TlFe2S2 in I4/mmm, no. 139, Ni-for-Fe substitution, sublattice concentration 1/10
functional: HSE06 hybrid DFT
average DOS within approximately ±0.4 eV of the Fermi level: 0.335 states/eV per atom

(10-10) ZnCd2Se3 surface in P31m, no. 157, film 6.3 angstroms in thickness
functional: GW (G₀W₀@r2SCAN)
calculated minimum vertical band gap: 3.837 eV
experiment: bulk ZnCd2Se3 (alloy, P63mc): band gap 1.99 eV (295 K, photoluminescence)

SrCa2Te3 in P-3m1, (11-20) surface, 13.6 Å film
functional: HSE12s+SOC
calculated bandgap energy: 2.15 eV

RhTeBr in P21/m, sheet, 1 layer
functional: HSE12s
electron affinity χ: 5.28 eV

SnCdNa2Cl6 in R3, no. 146, Se-for-Cl substitution (site 1 of 2), sublattice concentration 1/24
functional: PET-OMat-S (machine-learned potential)
substitutional energy: 2.31 eV

In2TiF6 in C2/m, (010) surface, 7.5 Å film
functional: HSEsol
ionisation energy: 6.80 eV

(100) Bi2U surface in P4/nmm, no. 129, film 11.0 angstroms in thickness
functional: DFT (PBEsol)
remark: not the ground state
surface energy γ: 0.96 J/m2

AlRe8Zr3 in P3m1, no. 156
functional: LAK
calculated bandgap energy: 0.00 eV